Within PBEsol, InGaSbAs (Cm) is found to have a volume per atom of 28.4 Å³ per atom.
Y2CrNiGe4 (Amm2) was studied in r²SCAN (remark: not the ground state), where its net spin moment equals 0.49 μB/atom.
La2Pt3Ag3 (Amm2) (+1.2% biaxial strain in the (001) plane) was studied in PBEsol, where its volume per atom equals 20.6 Å³ per atom.
Within HSE06, KPuCO5 (P6_3/mmc) is found to have a theoretical E_gap of 4.47 eV.
Cs2H2Te (C2/c) was studied in evGW0@r²SCAN, where its theoretical E_gap equals 4.53 eV.
Within PET-OMat-S (machine-learned potential), Ta3Mo4 (I4mm) is found to have a GH of 76.65 GPa, a Hill Young's modulus EH of 206.5 GPa, a ΔE (vs. I4/mmm phase) of 47.24 meV/atom, an isotropic Poisson ratio (VRH) of 0.347, a vL (polycrystal) of 4.993 km s⁻¹ and a transverse acoustic velocity vT in polycrystalline form of 2.415 km s⁻¹.
CrN (I4/mmm) was studied in r²SCAN, where its N(E) within ~0.4 eV of EF equals 0.139 states/eV per atom and its maximum spin magnetic moment on a single atom equals 2.655 μ_B. Experimentally, CrN (phase not stated) has an ordered moment of 2.36 μB (for Cr, 4.2 K, low-temperature distorted phase, neutron diffraction).
Within HSE06+D3, CdClI (P21/m) (+2.4% uniaxial strain along [001]) (remark: doubtful) is found to have a directionally averaged hole effective mass (harmonic mean) of 0.698 m_e.
Within LDA, NaAuF4 (P4/mmm) is found to have a volume per atom of 18.0 Å³ per atom. Experiment gives NaAuF4 (I4/mcm) a volume of 13.90 Å³/atom (diffraction).
Within HSE06+D3(BJ), C4HN5 (P2_1/c) is found to have a CBM effective mass of 2.29 m_e.
Within vdW-DF2, D023 Pd3In ((001) plane strained biaxially by -0.5%) (remark: doubtful: the average over energy may be far from the value at the Fermi level itself, and can even change the other way) is found to have a N(E) within ~0.2 eV of EF of 0.368 states/eV per atom.
half-Heusler ErNiBi was studied in PET-OMat-S (machine-learned potential), where its vL (polycrystal) equals 3.800 km s⁻¹, its transverse acoustic velocity vT in polycrystalline form equals 2.238 km s⁻¹ and its θD from the mean sound velocity equals 262.3 K.
Within OFR2, Cr3Te2Se2 (C2/m) (alternating spin-up and spin-down (010) planes) is found to have a net spin moment of 0.00 μB/atom.
C6F8O4 (P-1) (under 6 GPa) was studied in rVV10, where its wavenumber of the lowest-lying optical phonon at the Brillouin zone centre (negative if imaginary) equals 82.92 cm^-1.
Mg2CdZnS4 (P3m1) ((0001) plane strained biaxially by +1.2%) was studied in LAK, where its CBM effective mass equals 0.27 m_e.
Fe3In4 (C2/m) was studied in PBEsol, where its N(E) within ~0.4 eV of EF equals 0.831 states/eV per atom and its maximum spin magnetic moment on a single atom equals 2.135 μ_B.